HSE06 predicts that BaInVF6 (P3m1, trigonal) (parallel spin alignment) has a largest spin moment on one atom of 1.858 μB.
rev-vdW-DF2 gives MnPdO4 (C2/m, monoclinic) a largest spin moment on one atom of 2.786 μB.
PBEsol predicts that hexagonal gadolinium oxysulfide (P-3m1, trigonal) (+1.5% equibiaxial strain in (11-20)) has a largest spin moment on one atom of 6.779 μB, an energy relative to the unstrained cell of 4.477 meV/atom and a mean in-plane stress, positive in tension of 3.048 GPa. In the lab, unstrained Gd2O2S (P-3m1) shows an ordered moment of 6.78 μB (powder, for Gd, 1.8 K, magnetisation plateau above 12 T).
N12 gives MnMoAs2 (Pmn2_1, orthorhombic) (parallel spin alignment) a largest spin moment on one atom of 2.520 μB.
rev-vdW-DF2 gives cobalt chloride (Fm-3m, cubic) (remark: not the ground state) a largest spin moment on one atom of 2.446 μB and an energy relative to the R-3m structure of 337.0 meV/atom. In the lab, CoCl2 (rhombohedral, R-3m) shows an ordered moment of 3.1 μB (for Co, neutron diffraction).
PBE gives YV2Fe10 (Immm) a largest spin moment on one atom of 2.380 μB. As measured, YV2Fe10 (ThMn12 type, I4/mmm) has an ordered moment of 1.53 μB (for Fe, 298 K, 8i site, neutron diffraction).
r2SCAN gives MnSnCl6 (P312, trigonal) (lattice parameters set to MgSnCl6 values) a largest spin moment on one atom of 4.407 μB.
HSE06 predicts that KUCuSe3 (Cmcm) has a largest spin moment on one atom of 1.939 μB.
N12 predicts that pyrochlore gadolinium stannate (shear strain of +5.4% between the [110] and [001] directions) has a largest spin moment on one atom of 6.743 μB. Experiment gives unstrained Gd2Sn2O7 (pyrochlore, Fd-3m) an ordered moment of 6 μB (for Gd, 0.1 K, powder neutron diffraction).
mBJ gives LiLa2FeO6 (R-3, rhombohedral) (+1.5% [0001] uniaxial strain) (remark: not the ground state) a largest spin moment on one atom of 2.409 μB.
PBEsol+SOC gives NaAgMnH6 (F-43m, cubic) a largest spin moment on one atom of 2.872 μB and a largest orbital moment on one atom, in size of 0.010 μB.
mTASK gives Ce2S2Te (P-3m1, trigonal) (lattice parameters set to Lu2S2Te values) a largest spin moment on one atom of 0.932 μB.